Simulation summary

formula & space group & method & E$_{form}$ [eV/atom] & expt. \\
\hline
SiO2 & Ia-3d & DFT (PBEsol) & -2.8 & SiO2 (alpha, P3121): formation enthalpy -910.94 kJ/mol, or -3.1471 eV/atom (298 K) \\
CaScB$_4$ & P6/mmm, no. 191 & DFT (r2SCAN) & -0.6 & - \\
OsZnGaGe & P4$_2$nm, no. 102 & DFT (r2SCAN) & -0.1 & - \\
GeNb2O5S & Cc & r2SCANh & -2.2 & - \\
1T-ZrTe$_2$ & - & r2SCAN+D4 & -1.1 & formation enthalpy -294.1 kJ/mol (powder, 298.15 K, fluorine combustion calorimetry) \\
Pt$_3$TeSe$_2$ & P$\bar{3}$m1, no. 164 & rev-vdW-DF2 & -0.3 & - \\
Sc$_3$RhO$_6$ & R$\bar{3}$, no. 148 & DFT (r2SCAN) & -3.1 & - \\
SiBS$_3$ & Cmc2$_1$, no. 36 & HSE06+D3 & -0.6 & - \\
NiO2 & Pnma & DFT (r2SCAN) & -0.8 & - \\
Lu$_3$ZrN$_4$ & Cmmm, no. 65 & DFT (r2SCAN) & -2.1 & - \\
WTe$_2$I & Pmmn, no. 59 & r2SCAN+rVV10 & -0.1 & - \\
Mn$_2$IrBe$_3$ & P6$_3$/mmc, no. 194 & DFT (r2SCAN) & -0.4 & - \\